DFT results

crystal  space group  case  experimental value  method  remark  mean atomic volume [Å³/atom]
tetragonal La₂Rh₄Si₄ON  P4/mmm  -  -  MACE-MPA-0 (machine-learned potential)  -  16
rhombohedral Fe₂BiNbO₆  R3  -  -  rev-vdW-DF2  -  12
monoclinic Sr₂Ag₂TiSe₅  C2/m  -  -  SevenNet-l3i5 (machine-learned potential)  -  25
tetragonal Cd₂PbSiSb₄  I4̄2m  -  -  PET-OMat-S (machine-learned potential)  -  35
tetragonal Ta₁₂Cu₃Ni  I4/mmm  -  -  PBEsol  -  16
tetragonal Hf₃ZrFe₄  I4/mmm  I4/mmm site ordering, fraction of unlike pairs = 50%  -  PBEsol  -  15
tetragonal Cd₄ZnS₅  I4̄m2  (001) biaxial strain, ε = -2.4%  -  LDA  -  22
orthorhombic Au₂CdSiSe₄  Pmn2₁  -  -  r2SCAN  -  26
trigonal Ta₂Co₈NiGa  P3m1  -  -  MACE-MPA-0 (machine-learned potential)  -  12
orthorhombic iridium monoboride  Cmcm  (010) biaxial strain, ε = +3%  -  HSE06  -  12
tetragonal La₂NiGa₄Ge₂  I4/mmm  -  -  PBEsol  -  20
orthorhombic W₃RuN₄  Fmm2  -  -  r2SCAN  -  10
orthorhombic Tl₂Ni₃Se₄  Fmmm  -  -  PBEsol  -  21
tetragonal Ru₂Co₅Ni  I4/mmm  -  -  BEEF-vdW  doubtful  12
triclinic C₁₅H₂₆O₃S  P1  external pressure of 1 GPa  C15H26O3S (P1) at ambient pressure: volume 8.56 Å³/atom (293 K, diffraction)  MACE-MPA-0+D3(BJ) (machine-learned potential)  -  9
tetragonal Au₂Bi₂ZrO₄Se₂  I4/mmm  -  -  r2SCAN+D3(BJ)  -  16
orthorhombic C₄H₃F₂N  Pbca  external pressure of 2 GPa  C4H3F2N (Pbca) at ambient pressure: volume 10.40 Å³/atom (120 K, diffraction)  rVV10  -  9
tetragonal Lu₃Ru₂Pt  P4/mmm  -  -  MACE-MPA-0 (machine-learned potential)  -  19
Cs2PdHgBr6  I4/mmm  -  -  r2SCAN  -  35
cubic TiCo₄Cu  F4̄3m  -  -  EAM (force field)  -  13
SrPtTl6  P4/mmm  -  -  r2SCAN  -  29
monoclinic KrF₃  P2₁/c  external pressure of 1 GPa  -  PET-MAD-S 1.6+D3(BJ) (machine-learned potential)  -  16
C2H6Cd  P21/c  -  -  HSE06+D3(BJ)  -  11
orthorhombic PbGe₂Si₅  Pmm2  external pressure of 8 GPa  -  r2SCAN+rVV10  -  21
C40 VSi2  P6222  -0.5% biaxial strain in the (11-20) plane  unstrained VSi2 (P6422): volume 12.82 Å³/atom (diffraction)  MS-B86bl  -  13
trigonal indium selenobromide  P3m1  -  -  HSE06+D3  -  29
orthorhombic NiCo₂CuSn₂  Immm  -  -  PBEsol  -  14
tetragonal Pb₃SnSe₂Te₂  P4/mmm  -0.75% uniaxial strain parallel to [110]  -  r2SCAN  -  31
BiAsS4  I-4  -  -  LDA  -  23
cubic IrSn  Pm3̄m  -  IrSn (P63/mmc): volume 19.05 Å³/atom (diffraction)  OFR2  -  17
cubic Mg₆TiSe₈  Fm3̄m  -  -  PBEsol  -  21
C3H12AlN  R3m  +3.6% biaxial strain in the (11-20) plane  -  HSE06+D3  -  10